Simulation summary

formula & symmetry & case & expt. & method & remark & mean electron effective mass [m_e] \\
\hline
ordered AgGa0.5Al0.5S2 & No. 39 & - & - & DFT (PBE) & - & 0.15 \\
copper antimony disulfide & No. 15 & - & - & r2SCAN meta-GGA & - & 0.65 \\
ordered In0.25Al0.75N & No. 8 & uniaxially strained by -0.5% along [001] & - & PBE+D3(BJ) & - & 0.25 \\
alpha-silver orthovanadate & - & +1.5% (001) biaxial strain & - & DFT (PBE) & - & 1.78 \\
HfZrSn2O8 & Pm & on the lattice of HfZrTi2O8 & - & DFT (PBE) & - & 0.63 \\
magnesium cadmium zinc oxide (MgCd2Zn3O6) & No. 21 & -0.5% (010) biaxial strain & - & DFT (PBE) & - & 0.12 \\
ordered Ge0.1Si0.9 & No. 44 & - & - & GFN1-xTB (tight binding) & - & 0.37 \\
titanium dioxide-II & No. 60 & - & TiO2 (anatase, I41/amd): electron mass 1 m_e (smallest effective mass, slightly oxygen-deficient) & PW91 & doubtful & 2.03 \\
antimony trioxide & No. 227 & - & - & rev-vdW-DF2 & - & 0.56 \\
ordered Na0.5Li0.5TaO3 & No. 146 & - & - & DFT (PBE) & - & 0.90 \\
Al2PSb & R3m & - & - & DFT (PBEsol) & doubtful & 0.16 \\
tantalum vanadium oxide (TaVO5) & No. 6 & - & - & DFT (PBE) & doubtful & 1.20 \\
LaSb5O12 & No. 166 & +1.5% (0001) biaxial strain & - & DFT (PBEsol) & doubtful & 1.43 \\
SnSi7C8 & Pm & +2.25% shear strain between [010] and [001] & - & DFT (PBE) & - & 0.36 \\
sodium gallium selenide (NaGaSe2) & No. 140 & - & - & DFT (PBEsol) & - & 0.32 \\
ordered Ge0.25Si0.75O2 & No. 5 & (001) plane strained biaxially by +1.6%, remaining dimensions unchanged & - & PBE+D3(BJ) & - & 0.58 \\
α-PbO2-type tin dioxide & - & - & SnO2 (P42/mnm): electron mass 0.3 m_e (density-of-states) & DFT (PBE) & - & 0.16 \\
magnesium metasilicate & No. 12 & +1% (001) biaxial strain & - & DFT-LDA & - & 0.38 \\
β-antimony tetroxide & - & uniaxially strained by +1.6% along [001] & - & PBEsol+D3(BJ) & - & 0.77 \\
Pb2SnTiO6 & Pmm2 & +1.6% biaxial strain in the (001) plane, other dimensions held & - & DFT-LDA & - & 0.77 \\
ordered Mg0.25Cd0.25Zn0.5O & No. 6 & strained +4.5% in shear between [100] and [010] & - & r2SCAN meta-GGA & - & 0.22 \\
bismuth sulfide & - & two-dimensional (2D) nanosheet, -1% in-plane biaxial strain & - & WC & - & 0.15 \\
bismuth tellurochloride & No. 186 & - & BiTeCl (P63mc): electron mass 0.191 m_e (doped, in the basal plane, Shubnikov-de Haas oscillations) & DFT-LDA & - & 0.18 \\
ordered Zr0.25Ti0.75O2 & No. 8 & -3% (100) biaxial strain & - & GFN1-xTB (tight binding) & doubtful & 2.37 \\